Compound & Space group & Case & Method & Result & experiment \\
\hline
tetragonal ordered Mg₀.₂Zn₀.₈S₀.₂Te₀.₈ & I4̄m2, No. 119 & - & PBEsol & hole mass (harmonic mean over directions) 0.243 m_e & - \\
Sr3Cu2Fe2O5Se2 & I4/mmm & - & r2SCAN & density of states within about 0.4 eV of the Fermi level 0.245 states/eV per atom; spin polarisation near the Fermi level -42.32 %; largest spin moment on one atom 3.935 μB & ordered moment 3.6 μB (for Fe, 2 K, neutron powder diffraction) \\
rhombohedral manganese(II) carbodiimide (MnCN₂) & R3̄m, No. 166 & - & PBEsol+DMFT & largest lasting moment of a d shell in the paramagnet 4.763 μB; largest instantaneous moment of a d shell 4.788 μB & - \\
hexagonal ZrNiSi & P6̄2m, No. 189 & - & HSE06 & computed band gap 0.0 eV & - \\
CsNa2As & R3m & - & PBEsol & volume 36 Å³/atom & - \\
tetragonal Mn₅Fe₂Co₃ & P4/mmm, No. 123 & (100) in-plane biaxial strain of +2%, no out-of-plane cell relaxation & PBEsol & mean distance to the nearest neighbour 2.446 Å; shortest distance from Fe to its first shell of neighbours 2.435 Å; longest distance from Fe to its first shell of neighbours 2.443 Å & - \\
Ti2WGe2 & P4/mbm & - & r2SCAN & bulk modulus 177 GPa & - \\
monoclinic C₈H₆N₂S₆ & P2₁/c, No. 14 & 2 GPa & HSE06+D3 & volume 12 Å³/atom & C8H6N2S6 (P21/c) at ambient pressure: volume 13.60 Å³/atom (150 K, diffraction) \\
1T''-VTe2 & C2/m & +1% biaxial strain in the (010) plane & r2SCAN+D3(BJ) & lattice constant a 14.44 Å; lattice constant b 3.563 Å; lattice constant c 9.218 Å; density 6.876 g/cm³; mean distance to the nearest neighbour 2.621 Å; shortest distance from V to its first shell of neighbours 2.548 Å & - \\
tetragonal CoCu₃ & P4/nmm, No. 129 & - & HISS & computed band gap 0.0 eV & - \\
orthorhombic W₃TaB₄ & Amm2, No. 38 & (100) in-plane biaxial strain of +3%, no out-of-plane cell relaxation & PET-MAD-S 1.6 (machine-learned potential) & energy relative to the unstrained cell 35.96 meV/atom; mean in-plane stress, positive in tension 17.63 GPa & - \\
cubic ZrCo₃ & Pm3̄m, No. 221 & at the lattice parameters of ZrIr₃ & PBEsol & density of states within about 0.2 eV of the Fermi level 1.379 states/eV per atom; mean Fermi velocity 2.066 10⁵ m/s; spin polarisation near the Fermi level -92.14 %; shear modulus (Hill average) 37.54 GPa; Young's modulus (Hill average) 95.70 GPa; elastic constant C11 102.4 GPa & - \\
hexagonal VPd₃ & P6₃/mmc, No. 194 & (0001) in-plane biaxial strain of -0.75% & rVV10 & net moment 0.3 μB/atom & - \\
CuGaSi2O6 & R3 & +2% biaxial strain in the (0001) plane, other dimensions held & SevenNet-l3i5 (machine-learned potential) & energy relative to the unstrained cell 10.94 meV/atom; mean in-plane stress, positive in tension 9.275 GPa & - \\
orthorhombic Mo₃B₄ & Immm, No. 71 & at the lattice parameters of Cr₃B₄ & r2SCAN-L & computed band gap 0.0 eV & - \\
monoclinic Cs₂BaPb₂Te₄ & C2/m, No. 12 & - & HSE06 & mean electron mass 0.30 m_e & - \\